Simulation summary

| Formula | Space group | System | Method | Remark | Mean atomic volume [A^3/atom] | observed |
|---|---|---|---|---|---|---|
| Nb2Pd | P4/nmm, tetragonal | - | rev-vdW-DF2 | - | 17.1 | - |
| Ag3O4Sb | P-43n, cubic | uniaxially strained by +1% along [110] | PET-OMat-S (machine-learned potential) | - | 16.0 | - |
| Na3Ag3Sb2 | R-3m | -1% uniaxial strain along [0001] | r²SCAN | - | 25.7 | - |
| C15 Cr2Nb | Fd-3m, cubic | (001) in-plane biaxial strain of +1% | MACE-MPA-0 (machine-learned potential) | - | 14.2 | unstrained Cr2Nb (Fd-3m): volume = 14.13 Å³/atom (diffraction) |
| BeMn3O6 | R3, rhombohedral | - | PET-OMat-S (machine-learned potential) | - | 10.3 | - |
| B2Co2Nb | Fmmm, orthorhombic | - | PET-OMat-S (machine-learned potential) | - | 9.7 | - |
| CoHfPt2 | P4/mmm, tetragonal | - | GGA-PBEsol | doubtful: it relaxed to a cell whose proportions differ from the given one's by over 8% | 14.7 | - |
| AgCuLa2 | Fm-3m, cubic | - | r²SCAN | - | 26.1 | - |
| MnSn | P6/mmm, hexagonal | - | HISS | doubtful | 23.2 | - |
| Al6Co3NiTi2 | I4mm, tetragonal | - | HSE | - | 12.8 | - |
| EuILa2O4 | P4/mmm, tetragonal | - | LDA+U | - | 18.9 | - |
| AsHfLa | P4/nmm, tetragonal | - | MS-PBEl | - | 24.2 | - |
| FeTi3 | Immm, orthorhombic | - | r²SCAN | - | 14.8 | - |
| Si2GeSn | Fmm2 | +0.5% uniaxial strain along [001] | PBE0 | - | 25.3 | - |
| As3SbSe2Te4 | R3m, rhombohedral | - | HSE06+D3(BJ) | - | 25.3 | - |
| Pb3Sn2SeTe4 | I4mm | - | PBE0-1/3+SOC | - | 32.9 | - |